{"compound": "SrSc2Te4", "space_group": "P21/m", "system": "Ag substituting for Sr, 1 in 4", "method": "r2SCAN+rVV10+SOC", "remark": "doubtful: it includes the strain energy of another functional's geometry", "substitution energy E_sub [eV]": 4.47}
{"compound": "F6OSn4(0 0 1)", "space_group": "P212121", "system": "thickness t = 8.0 Å", "method": "hybrid DFT (HSE06)", "EA [eV]": 1.81}
{"compound": "CCrNW", "space_group": "P3m1", "method": "optB86b-vdW", "DOS near EF (about ±0.2 eV) [states/eV per atom]": 0.531, "mean Fermi speed [10⁵ m/s]": 3.456}
{"compound": "intermetallic Ag4Au4Al", "space_group": "Cm", "method": "DFT (PBEsol)", "DOS near EF (about ±0.4 eV) [states/eV per atom]": 0.297, "ω_max(Γ) of the simulation cell [cm-1]": 197.5, "E_mix (ref. Ag8Al and Au8Al, both I4/mmm) [meV atom⁻¹]": -47.01}
{"compound": "intermetallic Zr3RuRh2", "space_group": "P-3m1", "method": "DFT (PBEsol)", "bulk modulus [GPa]": 187}
{"compound": "intermetallic ZrPd6Bi", "space_group": "P4/mmm", "system": "neutral Pd_Bi defect, 32-atom supercell, referenced to the pure elements", "method": "DFT (PBEsol)", "formation energy E_f [eV]": 0.21}
{"compound": "KSr2Nb3O9 (potassium strontium niobium oxide)", "space_group": "P-3m1", "system": "Ca_Sr defect, 1 of 4 replaced", "method": "DFT (r2SCAN)", "DOS near EF (about ±0.4 eV) [states/eV per atom]": 0.215}
{"compound": "half-Heusler GeIrTa(1 1 0)", "system": "thickness t = 12.6 Å", "method": "hybrid DFT (HSE06)", "calculated electronic band gap [eV]": 0.23, "observed": "bulk GeIrTa (cubic half-Heusler (LiAlSi-type), F-43m): band gap = 1.64 eV (ceramic, 300 K, UV-vis diffuse reflectance)"}
{"compound": "MnO6Sr2Te", "space_group": "I4/m", "method": "r2SCAN+rVV10", "remark": "not the ground state", "conduction-band effective mass [m₀]": 0.42}
{"compound": "intermetallic Re3Fe3Ga2", "space_group": "Pmmm", "method": "DFT (PBEsol)", "V/N [Å^3/atom]": 13.2}
{"compound": "HfS", "space_group": "I41md", "system": "(110) surface, 11.9 Å film", "method": "hybrid DFT (HSE06)", "EA [eV]": 2.64}
{"compound": "inverse Heusler CoGeMn2(1 1 0)", "space_group": "F-43m", "system": "thickness t = 4.0 Å", "method": "vdW-DF-cx", "remark": "doubtful: the run may have ended in a false, metastable or unconverged electronic or spin state", "net spin moment [μB/atom]": 1.99}
{"compound": "intermetallic Ta5Mo4Pt", "space_group": "P4/mmm", "method": "PET-MAD-S 1.6 (machine-learned potential)", "V/N [Å^3/atom]": 16.8}
{"compound": "intermetallic Mg3ZrCu4", "space_group": "R-3m", "method": "MACE-MPA-0 (machine-learned potential)", "G_VRH [GPa]": 32.87, "polycrystalline Young's modulus (Hill) [GPa]": 85.98, "elastic stiffness constant C11 [GPa]": 140.2, "elastic stiffness constant C12 [GPa]": 53.41, "elastic stiffness constant C13 [GPa]": 40.34, "elastic stiffness constant C33 [GPa]": 125.7}
{"compound": "wolframite-type InVO4", "space_group": "P2/c", "system": "Ga substituting for V, 1 in 4", "method": "r2SCAN-L", "remark": "doubtful: it includes the strain energy of another functional's geometry", "substitution energy E_sub [eV]": 6.06}
{"compound": "Br3CuFeI", "space_group": "P1", "system": "Se_Br defect (site 2 of 3), 1 of 12 replaced", "method": "DFT (r2SCAN)", "remark": "doubtful", "substitution energy E_sub [eV]": 1.53}
{"compound": "LuAgTe2 (lutetium silver telluride)", "space_group": "P-3m1", "system": "(11-20) face, thickness t = 10.6 Å", "method": "DFT (PBEsol)", "ionisation energy [eV]": 5.03}
{"compound": "TiNbZn4", "space_group": "F-43m", "system": "Cu substituting for Zn, 1 in 16", "method": "DFT (r2SCAN)", "remark": "doubtful: the cells may be in different spin or electronic states, so their differences needn't come from the stated change", "length of lattice vector a [Å]": 7.065, "average bond length at the dopant site (6 nearest neighbors) [Å]": 2.480, "ΔV/V (per-atom volumes) [%]": 0.081}
{"compound": "herzenbergite (SSn)", "system": "Co_Sn defect, 1 of 16 replaced", "method": "DFT (PBEsol)", "remark": "doubtful: the moment doesn't fit the electron count, so bands are partly filled on this k-mesh", "calculated largest gap near EF [eV]": 0.225, "calculated energy of the lowest unoccupied state relative to the highest occupied state [eV]": 0.000, "observed": "undoped SSn (Pnma): band gap = 1.06 eV (single crystal, 300 K, indirect, XPS and IPES)"}
{"compound": "MgCd3S2Se2", "space_group": "Cm", "method": "hybrid DFT (HSE06)", "length of lattice vector a [Å]": 7.311, "lattice parameter b [Å]": 4.220, "cell length c [Å]": 13.97, "volumetric mass density [g/cm³]": 4.568, "mean nearest-neighbour distance [Å]": 2.548, "average bond length from Mg to its 4 closest atoms [Å]": 2.541}
{"compound": "TaNbNi", "space_group": "Fmmm", "method": "hybrid DFT (HSE06)", "DOS near EF (about ±0.4 eV) [states/eV per atom]": 0.727}
{"compound": "intermetallic Ba2Ag3In4Ga", "space_group": "C222", "system": "Mg_In defect (site 3 of 3), 1 of 12 replaced", "method": "DFT (r2SCAN)", "DOS near EF (about ±0.4 eV) [states/eV per atom]": 0.512}
{"compound": "Rb5Cl4I", "space_group": "I4/mmm", "system": "(100) surface, 9.6 Å film", "method": "SG4", "EA [eV]": 1.34}
{"compound": "KNa2CrO4 (potassium sodium chromium oxide)", "space_group": "I-42m", "system": "(1 0 0) face, thickness t = 11.5 Å", "method": "DFT (r2SCAN)", "largest atomic spin magnetic moment [μB]": 0.845}
{"compound": "intermetallic Sr2IrAuIn4", "space_group": "Amm2", "method": "hybrid DFT (HSE06)", "DOS near EF (about ±0.2 eV) [states/eV per atom]": 0.417}
{"compound": "intermetallic MgYHgTl", "space_group": "F-43m", "system": "neutral Tl_Y defect, 32-atom supercell, referenced to the pure elements", "method": "WC", "remark": "doubtful: it includes the strain energy of another functional's geometry", "formation energy E_f [eV]": 1.92}
{"compound": "MgY3Pd2CuAl2", "space_group": "Amm2", "system": "(110) surface, 3.8 Å film", "method": "DFT (PBEsol)", "DOS near EF (about ±0.2 eV) [states/eV per atom]": 0.810}
{"compound": "thortveitite-type Ge2In2O7", "space_group": "C2/m", "system": "Cr_In defect, 1 of 6 replaced", "method": "DFT (r2SCAN)", "total magnetic moment per cell [μB]": 3, "largest atomic spin magnetic moment [μB]": 2.580}
{"compound": "BeHg3S2Te2", "space_group": "Amm2", "method": "DFT (r2SCAN)", "V/N [Å^3/atom]": 27.2}
{"compound": "intermetallic Mg3Y3Zn2Al", "system": "(10-10) film, thickness: approx. 13 Å, indexing: ordered cell, substitution: Gd for outermost Y", "method": "hybrid DFT (HSE06)", "remark": "doubtful: the cells may differ in a second way, such as a distortion that only some of them made, so their differences needn't come from the stated change", "E_vac − EF [eV]": 3.44}
{"compound": "intermetallic Nb4MoNi", "space_group": "P4/mmm", "method": "HSEsol", "V/N [Å^3/atom]": 15.8}
{"compound": "barite-type ClO4Tl(1 0 0)", "system": "thickness t = 9.3 Å", "method": "r2SCAN+rVV10", "specific surface energy [J/m^2]": 0.27}